DFT results

HSE06 predicts that a neutral C interstitial in LiScC2O6 [R-3] (30-atom cell) has a calculated largest energy gap near the Fermi level of 3.297 eV and a calculated ε(lowest unoccupied) − ε(highest occupied) of 3.297 eV.

PBE0 gives a neutral Li interstitial in PbBPO5 [P3121] (24-atom cell) a calculated largest energy gap near the Fermi level of 3.680 eV, a calculated ε(lowest unoccupied) − ε(highest occupied) of 1.842 eV, a net μ_spin per cell of 1 μB and a largest single-site spin moment (m_max) of 0.104 μB.

DD-RSH-CAM gives V_O^{0} (site 3 of 4) in monoclinic CuI2O6 [P2_1/m, no. 11] (supercell size: 36 atoms) (remark: doubtful) a calculated largest energy gap near the Fermi level of 3.644 eV.

HSE06 gives Sn_Si in orthorhombic Au2BaSe4Si [I222, no. 23] (site fraction 1/4) a calculated largest energy gap near the Fermi level of 1.580 eV and a calculated ε(lowest unoccupied) − ε(highest occupied) of 1.580 eV.

When undoped CdS (P63mc) is measured, the band gap is 2.4 eV (295 K). r2SCAN gives Cu_Cd in wurtzite CdS [P6_3mc, no. 186] (site fraction 1/18) a calculated largest energy gap near the Fermi level of 1.299 eV and a calculated ε(lowest unoccupied) − ε(highest occupied) of 0.000 eV.

When Bi2MgO6 (P42/mnm) is measured, the optical gap is 1.8 eV (at an unstated temperature, on a degenerate n-type polycrystal). sX-LDA predicts that S_O (site 1 of 2) in tetragonal Bi2MgO6 [P4_2/mnm, no. 136] (site fraction 1/24) has a calculated largest energy gap near the Fermi level of 0.257 eV and a calculated ε(lowest unoccupied) − ε(highest occupied) of 0.203 eV.

TASK gives O_F in cubic F6GeTl2 [Fm-3m, no. 225] (site fraction 1/24) (remark: doubtful: the cell's symmetry or starting geometry may have kept it from a lower structure) a calculated largest energy gap near the Fermi level of 5.782 eV.

HSE06 predicts that orthorhombic Cd3HgS3Se [Amm2, no. 38] has a calculated largest energy gap near the Fermi level of 1.402 eV and a calculated ε(lowest unoccupied) − ε(highest occupied) of 1.402 eV.

HSE06 predicts that Sn_As (site 2 of 3) in monoclinic As6Pt4Sr [C2/c, no. 15] (site fraction 1/24) has a calculated largest energy gap near the Fermi level of 0.200 eV and a calculated ε(lowest unoccupied) − ε(highest occupied) of 0.000 eV.

SOGGA11 gives Sn substituting for Ge in pyrite-type GeN2 [Pa-3] (1 in 8) a calculated largest energy gap near the Fermi level of 2.670 eV and a calculated ε(lowest unoccupied) − ε(highest occupied) of 2.670 eV.

HSE06 gives V_Cd^{0} (site 2 of 3) in tetragonal Cd2HgTe3 [P-4m2, no. 115] (supercell size: 24 atoms) (remark: doubtful: the moment doesn't fit the electron count, so bands are partly filled on this k-mesh) a calculated largest energy gap near the Fermi level of 0.774 eV, a calculated ε(lowest unoccupied) − ε(highest occupied) of 0.000 eV, a net μ_spin per cell of 0.750 μB and a largest single-site spin moment (m_max) of 0.135 μB.

Measurements on undoped O2Pb (β, P42/mnm) find an optical gap of 1.7 eV. HSE06 predicts that Co_Pb in pyrite-type O2Pb (site fraction 1/8) has a calculated largest energy gap near the Fermi level of 0.448 eV and a calculated ε(lowest unoccupied) − ε(highest occupied) of 0.448 eV.

HSE06 gives Cl_S in a sheet of HfS3Se3Zr2 (site fraction 1/12) a calculated largest energy gap near the Fermi level of 1.433 eV and a calculated ε(lowest unoccupied) − ε(highest occupied) of 0.000 eV.

Measurements on GeMg2O4 (spinel, Fd-3m) find an optical gap of 5.1 eV (film, spectroscopic ellipsometry). HSE06 predicts that spinel GeMg2O4 has a calculated largest energy gap near the Fermi level of 5.253 eV and a calculated ε(lowest unoccupied) − ε(highest occupied) of 5.253 eV.

optB88-vdW gives trigonal HfS4Sn [P3m1, no. 156] a calculated largest energy gap near the Fermi level of 1.107 eV and a calculated ε(lowest unoccupied) − ε(highest occupied) of 1.107 eV.

PBEsol gives Ge_Zr^{0} in monoclinic GeO8TiZr2 [C2/m, no. 12] (supercell size: 36 atoms) a calculated largest energy gap near the Fermi level of 1.583 eV and a calculated ε(lowest unoccupied) − ε(highest occupied) of 1.583 eV.